Computed values

## CsSbS₂ [P2₁/c], on the r2SCAN+rVV10 structure
r2SCAN0 results
computed E_gap: 3.51 eV

## CsCl-type CsBr [Pm3̄m]
B3LYP results
computed E_gap: 5.58 eV
experimental value: band gap 7.18 eV

## Li₂In₂GeS₆ [Cc]
PBE0 results
computed E_gap: 3.87 eV
experimental value: band gap 3.45 eV (powder)

## Ba₂ZnV₂O₈ [P2₁/c], on the r2SCAN structure
B3LYP results
computed E_gap: 5.41 eV

## InF₃ [R3̄c]
revPBE results
computed E_gap: 3.85 eV
experimental value: band gap 8.2 eV

## rock salt BaSe [Fm3̄m], on the r2SCAN+rVV10 structure
DFT-HSE06 results
computed E_gap: 2.81 eV
experimental value: band gap 3.7 eV

## rhombohedral LaAlO₃
BLYP results
computed E_gap: 4.11 eV
experimental value: band gap 5.6 eV (single crystal, optical measurement)

## Li2ZnGe [F-43m], on the r2SCAN structure
G₀W₀@r2SCAN, plus r2SCAN's shift by spin-orbit coupling results
computed E_gap: 0.36 eV